Simulation summary

rVV10 predicts that CS2 (space group P42/mnm) (at 1 GPa) (remark: doubtful) has a directionally averaged hole effective mass (harmonic mean) of 0.827 m0.

TPSS predicts that ZrS3 (space group Cmcm) (at 3 GPa) has a directionally averaged hole effective mass (harmonic mean) of 1.748 m0. Experiment gives ZrS3 (P21/m) at ambient pressure a hole mass of 0.49 m_e (along a, nano-ARPES).